Calculated properties

r2SCAN+rVV10 run on scacchite (manganese(II) chloride) (#166) finished: largest local moment = 4.43 μ_B, volume magnetization μ_0M = 0.00 T, energy by which FM order is favored over the best competing order = -4 meV per magnetic atom
r2SCAN run on H4MoV (#123) finished: largest local moment = 1.32 μ_B, volume magnetization μ_0M = 0.00 T, abs(P(E_F)) = 0.0 %, energy by which FM order is favored over the best competing order = -103 meV per magnetic atom
r2SCAN+rVV10 run on wolframite nickel tungstate finished: largest local moment = 1.63 μ_B [experiment: ordered moment 2.25 μB (single crystal, for Ni, single-crystal neutron diffraction)]
r2SCAN run on LiMnB4 (Immm) finished: largest local moment = 2.79 μ_B, volume magnetization μ_0M = 0.00 T, abs(P(E_F)) = 0.0 %, energy by which FM order is favored over the best competing order = -114.6 meV per magnetic atom
r2SCAN+rVV10 run on lanthanum monogermanide (#63) finished: largest local moment = 0.12 μ_B, volume magnetization μ_0M = 0.08 T, abs(P(E_F)) = 19 %, energy by which FM order is favored over the best competing order = 8 meV per magnetic atom
r2SCAN run on H6IrZr (#216) (remark: the magnetic order is undecided) finished: largest local moment = 0.06 μ_B, volume magnetization μ_0M = 0.02 T, abs(P(E_F)) = 28 %, energy by which FM order is favored over the best competing order = 0.4 meV per magnetic atom
r2SCAN run on Be2Ru (#227) finished: largest local moment = 0.65 μ_B, volume magnetization μ_0M = 0.26 T, abs(P(E_F)) = 39 %, energy by which FM order is favored over the best competing order = 15 meV per magnetic atom
r2SCAN run on Mn3NRu (#221) finished: largest local moment = 3.06 μ_B, volume magnetization μ_0M = 0.00 T, abs(P(E_F)) = 0.0 %, energy by which FM order is favored over the best competing order = -153 meV per magnetic atom